Simulation summary

Crystal & Space group & Theory & Result & expt. \\
\hline
monoclinic bismuth oxide & - & PBEsol & mean atomic volume 16.3 A^3/atom & volume 16.47 Å³/atom (diffraction) \\
Ni4B3 & Pnma & vdW-DF3-opt2 & lattice parameter a 11.906 angstrom; unit-cell edge length b 2.991 angstrom; length of lattice vector c 6.549 angstrom & a = 11.954, b = 2.982, c = 6.568 Å (diffraction, on the paper's own axes) \\
RbCu$_{2}$VS$_{4}$ & Ama2 & r2SCAN+rVV10 & lattice parameter a 7.301 angstrom; unit-cell edge length b 18.083 angstrom; length of lattice vector c 5.365 angstrom & a = 7.382, b = 18.187, c = 5.413 Å (293 K, diffraction, on the paper's own axes) \\
defect stannite HgIn$_{2}$Te$_{4}$ & - & r2SCANh & elastic constant C$_{33}$ 38.2 GPa; elastic constant C$_{44}$ 18.4 GPa; elastic constant C$_{66}$ 25.8 GPa & C33 44.7 GPa (defect stannite, single crystal, 77 K, ultrasonic), C44 21.4 GPa (defect stannite, single crystal, ultrasonic pulse superposition), C66 24.1 GPa (defect stannite, single crystal, ultrasonic pulse superposition) \\